Simulation summary

Measurements on undoped CuCNS (P63mc) find a band gap of 3.6 eV. At the HSE level, B substituting for Cu in CuCNS [P63mc] (1 in 8) shows a calculated largest spacing between adjacent energy levels near the Fermi level of 0.849 eV, a calculated energy of the lowest unoccupied state relative to the highest occupied state of 0.000 eV, a total spin moment m$_s$ of the cell of 2 μ_B and a max. atomic spin moment m$_s$ of 0.249 μ_B.
At the r²SCAN+D3(BJ) level, lithium scandium tetrafluoride [I4$_1$/a] shows a calculated largest spacing between adjacent energy levels near the Fermi level of 7.039 eV and a calculated energy of the lowest unoccupied state relative to the highest occupied state of 7.039 eV.